Simulation summary

crystal	space group	case	theory	remark	result	measured
VO<sub>2</sub>	Fm-3m	at a pressure of 6 GPa	PBEsol	-	min. optical phonon freq. at Γ (imag. as negative) 77.21 cm-1	-
CuBiSCl<sub>2</sub>	Cmcm	-	LDA	-	m<sub>e</sub>* 0.38 mₑ	-
rhombohedral Ni<sub>3</sub>S<sub>2</sub>	-	under biaxial strain of +3% in the (0001) plane, other dimensions fixed	PBE	-	min. optical phonon freq. at Γ (imag. as negative) 156.8 cm-1	-
HfGeSi<sub>4</sub>N<sub>8</sub>	Pm	+2.25% [010] uniaxial strain	HSE06@PBE	-	calculated E<sub>g</sub> (direct) 4.305 eV	-
Ba<sub>2</sub>SrTi<sub>3</sub>O<sub>9</sub>	Amm2	ε<sub>biax</sub> = +1.2% in the (001) plane	rigid-ion Morse (force field)	doubtful	volume 12.8 A^3/atom	-
LaSc<sub>3</sub>N<sub>4</sub>	Cmmm	ordering with Imma symmetry, 42% of pairs unlike	PET-OMAD-S (machine-learned potential)	-	energy relative to the Cmmm ordering -0.637 meV/atom	-
FeCl<sub>3</sub>	Pm-3m	at a pressure of 4 GPa	PBEsol	-	volume 24.0 A^3/atom	FeCl3 (R-3) at ambient pressure: volume = 23.12 Å³/atom (diffraction)
GeSe<sub>2</sub>	P-3m1	-	LDA	-	density of states within about 0.2 eV of the Fermi energy 0.320 states/eV per atom; Fermi-surface average of v<sub>F</sub> 3.649 10⁵ m/s; polycrystalline shear modulus in the Voigt-Reuss-Hill approximation 16.58 GPa; aggregate Young's modulus Y (VRH) 43.91 GPa; C11 113.1 GPa; C12 42.37 GPa	GeSe2 (amorphous): shear modulus = 11 GPa, Young's modulus = 27.5 GPa